Task: estimate the PET-OMat-S (machine-learned potential) result for Y2SeS2 in #15.
Answer: modulus of rigidity (Hill average) 29.62 GPa, VRH Young's modulus 74.12 GPa, highest phonon frequency at q = 0 for the cell used in the calculation 296.1 cm^-1, mixing energy relative to Y2Se3 and Y2S3 in the C2/c structure -8.033 meV per atom, Poisson's ratio (Voigt–Reuss–Hill average) 0.251 and polycrystalline longitudinal elastic wave velocity v_l 4.778 km s⁻¹

Q: What does GGA-PBEsol give for K3In2GaO6 in #12?
A: The modulus of rigidity (Hill average) is 53.96 GPa, the VRH Young's modulus is 137.7 GPa, the Poisson's ratio (Voigt–Reuss–Hill average) is 0.276, the polycrystalline longitudinal elastic wave velocity v_l is 5.786 km s⁻¹ and the polycrystalline shear wave velocity is 3.217 km s⁻¹.

Q: What does GGA-PBEsol give for InAl2As3 in #119?
A: The modulus of rigidity (Hill average) is 34.34 GPa, the VRH Young's modulus is 87.88 GPa, the stiffness matrix element C11 is 120.2 GPa, the stiffness matrix element C12 is 29.16 GPa and the stiffness matrix element C13 is 51.09 GPa.

Task: estimate the PET-MAD-S 1.6 (machine-learned potential) result for Pb5C4Ge in #119.
Answer: modulus of rigidity (Hill average) 29.59 GPa, VRH Young's modulus 77.60 GPa, stiffness matrix element C11 120.8 GPa, stiffness matrix element C12 32.41 GPa, stiffness matrix element C13 54.26 GPa and stiffness matrix element C33 93.04 GPa

Task: estimate the MACE-MPA-0 (machine-learned potential) result for Ti4TaCu3 in #123.
Answer: modulus of rigidity (Hill average) 27.16 GPa, VRH Young's modulus 75.93 GPa, stiffness matrix element C11 151.8 GPa, stiffness matrix element C12 95.06 GPa, stiffness matrix element C13 118.9 GPa and stiffness matrix element C33 151.1 GPa

Task: estimate the PET-MAD-S 1.6 (machine-learned potential) result for Ag2H6N2IBr in #6.
Answer: modulus of rigidity (Hill average) 4.72 GPa, VRH Young's modulus 12.27 GPa, highest phonon frequency at q = 0 for the cell used in the calculation 3411 cm^-1, mixing energy relative to AgH3NBr and AgH3NI in the P21/m structure 3.239 meV per atom, Poisson's ratio (Voigt–Reuss–Hill average) 0.298 and polycrystalline longitudinal elastic wave velocity v_l 2.005 km s⁻¹

Q: What does PET-OMat-S (machine-learned potential) give for Ga7NP6 in #160?
A: The modulus of rigidity (Hill average) is 47.55 GPa, the VRH Young's modulus is 119.0 GPa, the stiffness matrix element C11 is 146.1 GPa, the stiffness matrix element C12 is 51.58 GPa, the stiffness matrix element C13 is 37.60 GPa and the stiffness matrix element C33 is 174.2 GPa.

Q: What does GGA-PBEsol give for InGa2AlSb4 in I-42m?
A: The modulus of rigidity (Hill average) is 27.26 GPa, the VRH Young's modulus is 69.15 GPa, the stiffness matrix element C11 is 74.79 GPa, the stiffness matrix element C12 is 36.85 GPa, the stiffness matrix element C13 is 37.05 GPa and the stiffness matrix element C33 is 76.15 GPa.

Q: What does GFN1-xTB (tight binding) give for Ga4PAs2Sb in Pmm2?
A: The modulus of rigidity (Hill average) is 29.91 GPa, the VRH Young's modulus is 76.80 GPa, the Poisson's ratio (Voigt–Reuss–Hill average) is 0.284, the empirical Vickers hardness estimate is 4.516 GPa, the polycrystalline longitudinal elastic wave velocity v_l is 4.507 km s⁻¹ and the polycrystalline shear wave velocity is 2.475 km s⁻¹.

Q: What does MACE-MPA-0 (machine-learned potential) give for RbNaIn2Br4 in P2/m?
A: The modulus of rigidity (Hill average) is 6.21 GPa, the VRH Young's modulus is 16.56 GPa, the Poisson's ratio (Voigt–Reuss–Hill average) is 0.335, the polycrystalline longitudinal elastic wave velocity v_l is 2.615 km s⁻¹, the polycrystalline shear wave velocity is 1.304 km s⁻¹ and the Debye temperature from elastic constants is 130.2 K.

Q: What does PET-OMat-S (machine-learned potential) give for ordered Mg0.25Hg0.75S in #156?
A: The modulus of rigidity (Hill average) is 16.95 GPa, the VRH Young's modulus is 45.72 GPa, the stiffness matrix element C11 is 73.01 GPa, the stiffness matrix element C12 is 41.16 GPa, the stiffness matrix element C13 is 35.91 GPa and the stiffness matrix element C33 is 82.30 GPa.

Q: What does PET-OMat-S (machine-learned potential) give for Ta2NbMo3C3 in #156?
A: The modulus of rigidity (Hill average) is 112.1 GPa, the VRH Young's modulus is 291.6 GPa, the stiffness matrix element C11 is 424.6 GPa, the stiffness matrix element C12 is 132.1 GPa, the stiffness matrix element C13 is 165.1 GPa and the stiffness matrix element C33 is 417.6 GPa.

Task: estimate the PET-OMat-S (machine-learned potential) result for MoCdInF6 in #149.
Answer: modulus of rigidity (Hill average) 10.50 GPa, VRH Young's modulus 28.01 GPa, stiffness matrix element C11 60.54 GPa, stiffness matrix element C12 37.40 GPa, stiffness matrix element C13 19.68 GPa and stiffness matrix element C33 23.72 GPa

Q: What does PET-OMAD-S (machine-learned potential) give for w-BN in #186?
A: The modulus of rigidity (Hill average) is 360.9 GPa, the VRH Young's modulus is 814.5 GPa, the stiffness matrix element C11 is 881.0 GPa, the stiffness matrix element C12 is 164.2 GPa, the stiffness matrix element C13 is 47.62 GPa and the stiffness matrix element C33 is 1008 GPa.
In experiments on BN (phase not stated), the Young's modulus is 82.7 GPa (ceramic, 294 K, 0 to 5% porosity). In experiments on BN (zincblende, F-43m), the shear modulus is 399 GPa (single crystal, Brillouin scattering).

Task: estimate the PET-OMAD-S (machine-learned potential) result for TaWCr2 in #225.
Answer: modulus of rigidity (Hill average) 91.64 GPa, VRH Young's modulus 244.4 GPa, stiffness matrix element C11 425.1 GPa, stiffness matrix element C12 154.2 GPa, stiffness matrix element C44 70.22 GPa and Poisson's ratio (Voigt–Reuss–Hill average) 0.333

Q: What does PET-OMat-S (machine-learned potential) give for Al2CO in #166?
A: The modulus of rigidity (Hill average) is 117.7 GPa, the VRH Young's modulus is 290.6 GPa, the stiffness matrix element C11 is 352.9 GPa, the stiffness matrix element C12 is 106.1 GPa, the stiffness matrix element C13 is 85.70 GPa and the stiffness matrix element C33 is 382.5 GPa.